When the (111) IrSi surface in Pnma (outer planes as cut: Si/Ir/Si2/Ir at depths of 0.0/0.2/0.3/0.5 Å, axes: 5.6 × 3.3 × 6.3 Å) is calculated with optB88-vdW//rev-vdW-DF2 (remark: not checked against measurements), the electron work function is 4.83 eV. In experiments on IrSi (Pnma), the work function is 5.08 eV (photoemission in UHV).
When the cyclic adsorbate CH2CH2CHCHCH on the silicon-terminated (011) facet of RhSi (MnP-type phase, lattice constants b < a < c) is calculated with r2SCAN+rVV10//rev-vdW-DF2 (remark: the same calculation in rev-vdW-DF2 missed its lab check), the energy of formation from CH4(g) and H2(g) is 4.45 eV.
When the gas-phase reaction Sb(OiPr)3 + NH3 → Sb(NH2)(OiPr)2 + iPrOH is calculated with CCSD(T)//PBE0-D3(BJ) (remark: not checked against measurements; the barrier from the reactants' complex may be much higher), the apparent enthalpy barrier of the single step at 298 K, relative to infinitely separated reactants is 60.8 kJ mol⁻¹.
We ran DD-PBE0 on HSE06 geometries on substitutional Pt complexed with interstitial O in c-Si (charge -1, spin 1/2, about Cs symmetry, nucleus: Si with 4 Si at 2.35 to 2.37 Å, 3.81 Å from the atom with the most spin, mean of 2 alike) (remark: sensitive to the k-mesh; rough, as it's sensitive to the k-mesh; the isotropic part lacks core polarization) and found that its isotropic hyperfine constant a(²⁹Si) is -29.8 MHz and its axial component b of the ²⁹Si hyperfine tensor (A∥ = a + 2b) is -3.24 MHz.
When bismuth-doped 3C-SiC (F-43m) with [Bi_C] = 4.5×10²⁰ cm⁻³ (0.926% of that sublattice) (non-SOC calculation, ordered array of neutral impurities, host at its undoped r2SCAN lattice constants) is calculated with TASK on r2SCAN geometries (remark: not checked against measurements; the valence band edge is ill-defined), the computed in-gap impurity band centroid above the valence band edge is 0.22 eV, the computed energy of the in-gap impurity band bottom with respect to the valence band edge is 0.13 eV, the computed in-gap impurity band maximum above the valence band edge is 0.32 eV, the in-gap impurity band (IB) occupancy is 100 %, the Bi contribution to the impurity band in the band gap is 25 % and the in-gap IB weight on the NN atoms of Bi is 12 %.
When CH3CCHC(CH3)O* → CH3CCHCCH3* + O* on Al/Sc-terminated Al3Sc(111) is calculated with harmonic transition-state theory on rev-vdW-DF2 (remark: this method missed its lab check on barriers), the log10(kf/s⁻¹) at 200 °C is 7.4, the log10(kf/s⁻¹) at 300 °C is 8.4, the log10(kf/s⁻¹) at 400 °C is 9.1 and the log10 of the reverse rate constant in s⁻¹ at 300 °C, per site at unit coverages is -6.9.
We ran r2SCAN+rVV10 with HSE06 band edges on P incorporated on the Se sublattice in cristobalite-like GeSe2 in I-42d (remark: this method missed its lab check) and found that its (+/0) thermodynamic transition level above the valence band edge is 0.35 eV, its (+/0) thermodynamic transition level below the conduction band edge is 2.03 eV, its (0/-) thermodynamic transition level above the valence band edge is 1.11 eV and its (0/-) thermodynamic transition level below the conduction band edge is 1.26 eV.
We ran PBE0-D3(BJ)//ωB97X-D3(BJ) on gaseous AlMe3(NHMe2) (name: (dimethylamine)trimethylaluminium) (remark: not checked against measurements) and found that its vertical ionization potential is 8.58 eV and its AIE is 7.71 eV.
When an O atom (bonded to 3 Hf at 2.08 to 2.53 Å and 1 Pt at 2.12 Å; 2.2 Å into the amorphous HfO2 from the electrode's outer plane) in a stack of amorphous HfO2 between Pt(111) electrodes is calculated with DFT (r2SCAN) (remark: one small model of the interface; the stack has a lower, rebuilt form), the ground-state Bader charge of O is -1.22 e and the electron gain on the core-hole atom in bands within about 1 eV of the Fermi level is -0.02.
We ran DFT-PBEsol on yttrium-doped Hf0.5Zr0.5O2 in the polar Pca2_1 phase, Y on 6.25% of cation sites with compensating V_O on 1.56% of O sites (biaxially strained (0%) (111) film, one Hf15Zr15Y2O63 special quasi-random supercell, monodomain state, direction 1 the long axis and direction 3 the polar axis, with P measured from fluorite) (remark: not checked against measurements) and found that its stiffness tensor element c44 is 80 GPa, its stiffness tensor element c55 is 77 GPa and its stiffness tensor element c66 is 112 GPa.
We ran LAK on Br5C2La4 in Immm (r2SCAN-optimized geometry with lattice parameters a < b < c) (remark: without dispersion, so weakly bound layers or chains may lie too far apart) and found that its (ρ₀λ)_a, constant mean free path is 26.9 ×10⁻¹⁶ Ω m², its ρ₀λ product along b (constant mean free path approximation) is 275 ×10⁻¹⁶ Ω m², its ρ₀λ product along c (constant mean free path approximation) is 2810 ×10⁻¹⁶ Ω m² and its resistivity scaling figure of merit ρλ (constant-λ approximation, from orientation-averaged σ) is 72.8 ×10⁻¹⁶ Ω m².
We ran DFT (r2SCAN) on BaGa2H2 in P-3m1 (r2SCAN-optimized geometry) (remark: its Fermi surface is small, so slight doping could change this greatly) and found that its ballistic conductance per unit area across the (0001) plane is 0.0348 ×10¹⁵ S/m², its ballistic conductance per unit area across the (10-10) plane is 0.0436 ×10¹⁵ S/m², its ballistic conductance per unit area across the (11-20) plane is 0.0432 ×10¹⁵ S/m² and its ballistic conductance per unit area across the (10-11) plane is 0.0400 ×10¹⁵ S/m².
When Hf(HBr)(NH2)Br adsorbed on Hf/N-terminated HfN(100) is calculated with rev-vdW-DF2 (remark: the program warned about an electronic state), the sum of net atomic Bader charges over the adsorbate is -0.37 e, the adsorption-induced work function shift Δφ for a surface area of 1.03 nm² per adsorbate is 0.45 eV and the ω_max of the adsorbate (harmonic) is 3411 cm^-1.
We ran DFT (r2SCAN) on interstitial H in m-O2Zr (charge +1, C1 symmetry, atom: the defect's H, with 1 O and 1 Zr as neighbours) and found that its valence angle ∠(O–H–Zr) is 68 degrees, its H...O separation to the closest acceptor toward which the O-H bond is directed is 1.95 Å, its O···O separation in the O–H···O contact with the nearest acceptor that the bond faces is 2.62 Å and its θ(O-H...O) to the closest acceptor in front of the O-H bond is 124 degrees.
We ran r2SCAN+rVV10 with PBEsol's Born charges and ε∞ on Sr3Ti2O7 in the Ruddlesden-Popper structure ((001) film at +3% biaxial strain, space group Cmc21, the ideal Ruddlesden-Popper cell's axes a ≤ b, single domain at 0 K and fixed strain) (remark: this method missed its lab check; the cell is polar, so this may be a frozen ferroelectric's response) and found that its average static permittivity ⟨εs⟩ is 48.7, its static dielectric constant perpendicular to the film is 21.5, its static dielectric tensor component εaa is 62.3, its static dielectric constant along b is 62.3 and its total (ionic + electronic) dielectric constant in the c direction is 21.5.
When an isolated 0.61 nm thick (111) slab of CoSi2 in Fm-3m (6 atomic planes, both surfaces ending in Si 0.77 Å above the adjacent Co plane as cut, ordered N overlayer adsorbed on the upper surface at 8.2 atoms nm⁻², current in the [10-1] direction at 300 K, from atomic-sphere projections) is calculated with DFT (r2SCAN) (remark: the adsorbed layer is unstable against desorbing as molecules), the ballistic conductance fraction on the N adatoms is 8.7 %, the layer-resolved ballistic conductance fraction (layer 1 from the top, Si plane) is 5.1 %, the layer-resolved ballistic conductance fraction (layer 2 from the top, Co plane) is 28.9 %, the layer-resolved ballistic conductance fraction (layer 3 from the top, Si plane) is 4.0 %, the layer-resolved ballistic conductance fraction (layer 4 from the top, Si plane) is 4.4 % and the layer-resolved ballistic conductance fraction (layer 5 from the top, Co plane) is 42.1 %.
We ran HSE06 on r2SCAN geometries on an O atom (bonded to 1 In and 2 Ga; 2.95 Å from the defect) at interstitial H (charge +1; as a hydroxyl; nearest metals Ga at 2.5 Å, In at 2.5 Å, In at 2.6 Å, Ga at 2.7 Å and In at 2.8 Å) in non-crystalline In–Ga–Zn oxide with [In]:[Ga]:[Zn] = 4:2:3 (remark: such values missed their lab check; a learned potential made the glass) and found that its C_Q(¹⁷O) is 5.89 MHz.
When Al4Ni3 in Ia-3d is calculated with r2SCAN+rVV10//rev-vdW-DF2, the E_form is -0.64 eV per atom.
When the Ca–I pair (neutral atoms, isolated) (lowest state found, E_int/Vnn, with Vnn the nuclear repulsion energy) is calculated with scalar-relativistic r2SCAN (remark: not checked against measurements), the screening function at r = 0.6 Å is 0.0411, the screening function at r = 0.7 Å is 0.0287, the screening function at r = 0.8 Å is 0.0210, the screening function at r = 0.9 Å is 0.0159, the screening function at r = 1 Å is 0.0122 and the screening function at r = 1.1 Å is 0.00927.
We ran PBE0-D3(BJ)//ωB97X-D3(BJ) on a ligand-transfer intermediate in the gas-phase reaction AlF3 + TiCl4 → AlClF2 + TiCl3F (singlet, both breaking and forming bonds present) (remark: not checked against measurements) and found that its H_rel (298 K, separated reactants as zero) is -90.3 kJ mol⁻¹.
When a Ga atom (bonded to 4 O; 2.86 Å from the defect) at an O vacancy holding one H (charge +1; as H on metal; the missing O was bonded to 1 In and 2 Ga; nearest metals Ga at 1.9 Å, In at 2.5 Å, Ga at 2.9 Å, Ga at 2.9 Å and Ga at 3.3 Å) in non-crystalline In–Ga–Zn oxide with [In]:[Ga]:[Zn] = 1:4:1 is calculated with HSE06 on r2SCAN geometries (remark: such values missed their lab check; a learned potential made the glass), the C_Q(⁷¹Ga) is 57.8 MHz.
We ran scalar-relativistic LDA on the N–Au pair (neutral atoms, isolated) (lowest state found, E(AB) − E(A) − E(B)) (remark: not checked against measurements) and found that its interatomic potential at 1.8 Å is -3.274 eV.
When an In atom (with a share of the trapped electrons; neighbours O at 2.20, 2.21, 2.22, 2.30 and 2.45 Å; nearest metal Ga at 2.71 Å; 1.98 Å from the defect) at an O vacancy (charge 0; the missing O was bonded to 1 In, 1 Ga and 2 Zn; nearest metals Ga at 1.5 Å, In at 2.0 Å, Zn at 2.1 Å, Zn at 2.8 Å and Zn at 2.9 Å) in non-crystalline In–Ga–Zn oxide with [In]:[Ga]:[Zn] = 5:1:6 is calculated with r2SCAN ΔSCF (remark: not checked against measurements; a learned potential made the glass), the indium 3d core-level binding energy minus its mean value in the film without defects is -0.25 eV.
When an O atom (bonded to 1 In, 1 Ga and 2 Zn; 2.82 Å from the defect) at interstitial H (charge +1; as a hydroxyl; nearest metals Zn at 2.3 Å, Zn at 2.5 Å, In at 2.7 Å, Ga at 2.9 Å and Ga at 3.0 Å) in non-crystalline In–Ga–Zn oxide with [In]:[Ga]:[Zn] = 2:2:1 is calculated with DFT (r2SCAN) (remark: not checked against measurements; a learned potential made the glass; includes a lasting rearrangement of the glass; without the cell's charged background, about 0.2 eV higher per unit of positive charge; with the core hole its sign may differ), the initial-state contribution to the O 1s binding energy shift from the average over O atoms in the defect-free film is 0.74 eV and the initial-state O 1s core-level binding energy shift relative to the same atom in the defect-free structure is 0.07 eV.